Simulation summary

Task: estimate the HSE06 result for rhombohedral Sn₂Pb₃Se₃Te₂ (space group R3̄m, no. 166).
Answer: calculated band gap 0.41 eV

Q: What does r2SCAN give for NiCu9 (space group Cm) (-3% uniaxial strain along [001], other dimensions held)?
A: The calculated band gap is 0.00 eV.
In the lab, unstrained Cu0.9Ni0.1 (alloy) shows a band gap of 0 eV (metallic, no gap).

Q: What does r2SCAN+D3(BJ) give for tetragonal Cs₂HAuI₆ (space group I4/mmm, no. 139)?
A: The calculated band gap is 1.14 eV.

Task: estimate the HSE12s result for 1T-nickel ditelluride (space group P3̄m1, no. 164).
Answer: calculated band gap 0.00 eV
Experimentally, NiTe2 (P-3m1) has a band gap of 0 eV (a metal, no gap).

Task: estimate the HSE12 result for trigonal SrSn₂Te₃ (space group P3̄m1, no. 164).
Answer: calculated band gap 1.19 eV

Task: estimate the r2SCAN result for V2GaS4 (space group Fd-3m) (remark: not the ground state).
Answer: calculated band gap 0.00 eV

Q: What does r2SCAN give for monoclinic Al₂F₃ (space group C2/m, no. 12) (with the lattice vectors of In₂F₃) (remark: doubtful: two programs disagree under PBEsol)?
A: The calculated band gap is 0.26 eV.

Q: What does HSE06 give for rhombohedral Hf₂Nb₂WC₅ (space group R3m, no. 160) (+1.6% biaxial strain in (0001), no Poisson relaxation)?
A: The calculated band gap is 0.00 eV.

Task: estimate the r2SCAN+rVV10 result for TiCr3C2N2 (space group C2/m).
Answer: calculated band gap 0.00 eV

Q: What does HISS give for monoclinic NiPd₂Sn₄ (space group Cm, no. 8)?
A: The calculated band gap is 0.00 eV.

Q: What does HSE06 give for hexagonal InBN₂ (space group P6̄m2, no. 187)?
A: The calculated band gap is 0.00 eV.

Q: What does r2SCAN give for monoclinic Ga₄N₃P (space group Cm, no. 8)?
A: The calculated band gap is 0.00 eV.

Task: estimate the optB88-vdW result for CaNiO2 (space group P4/mmm).
Answer: calculated band gap 0.00 eV

Q: What does v2-sregTM give for CoAu2Al2 (space group I4/mmm)?
A: The calculated band gap is 0.00 eV.

Task: estimate the DD-RSH-CAM result for rhombohedral PbInAsSe (space group R3m, no. 160).
Answer: calculated band gap 0.84 eV

Q: What does LAK give for monoclinic LiCdInTe₂Se (space group Cm, no. 8)?
A: The calculated band gap is 1.85 eV.

Q: What does r2SCAN give for triclinic C₁₄H₁₈Br₂I₂N₂ (space group P1̄, no. 2)?
A: The calculated band gap is 2.76 eV.

Task: estimate the evGW@r2SCAN result for Na3ClI2 (space group Imm2).
Answer: calculated band gap 7.07 eV

Q: What does r2SCAN+D3(BJ)-ATM give for monoclinic C₄H₃N₃ (space group Pc, no. 7) (uniaxial [001] strain of +1.5%)?
A: The calculated band gap is 4.57 eV.

Task: estimate the LDA result for trigonal FeCoRuGe (space group P3m1, no. 156) (33% unlike-species pairs, P3m1 ordering).
Answer: calculated band gap 0.00 eV

Q: What does HSE06 give for orthorhombic Mn₅Pt (space group Cmmm, no. 65) (+2.25% [001]/[100] shear strain)?
A: The calculated band gap is 0.00 eV.

Task: estimate the HSE06@PBE result for CdZnS2 (space group P-4m2) (+1.6% biaxial strain in the (110) plane).
Answer: calculated band gap 2.38 eV

Task: estimate the WC result for Cs2LaRuO6 (space group Fm-3m).
Answer: calculated band gap 0.00 eV

Q: What does optB88-vdW give for Pb4Sn2Se5Te (space group P3m1) (at 2 GPa)?
A: The calculated band gap is 0.28 eV.

Q: What does PBEsol give for tetragonal Hf₄Nb₄Mo (space group I4/mmm, no. 139) (uniaxial [100] strain of -1.2%)?
A: The calculated band gap is 0.00 eV.

Q: What does HSE06 give for monoclinic PbSn₂HgTe₄ (space group P2/m, no. 10)?
A: The calculated band gap is 0.00 eV.

Q: What does HSE06 give for hexagonal UCo₆Ge₆ (space group P6/mmm, no. 191)?
A: The calculated band gap is 0.00 eV.

Q: What does PBEsol+DMFT give for tetragonal Sr₂Rh₄NiBi₃ (space group P4̄m2, no. 115)?
A: The calculated band gap is 0.00 eV.

Task: estimate the HSE06 result for AlSb (space group Cm).
Answer: calculated band gap 0.00 eV
When AlSb (F-43m) is measured, the band gap is 1.65 eV (indirect).

Q: What does WC give for monoclinic TaMo (space group C2/m, no. 12)?
A: The calculated band gap is 0.00 eV.

Task: estimate the HSE03 result for cinnabar-type mercury telluride (-3.6% uniaxial deformation along [0001], cell otherwise fixed).
Answer: calculated band gap 0.98 eV
When unstrained HgTe (F-43m) is measured, the band gap is 0 eV (a semimetal, at an unstated temperature).

Q: What does DD-r2SCANH give for rhombohedral BiAlO₃ (remark: doubtful: the step to a band edge, which was taken from another method's bands, may not hold here)?
A: The calculated band gap is 4.74 eV.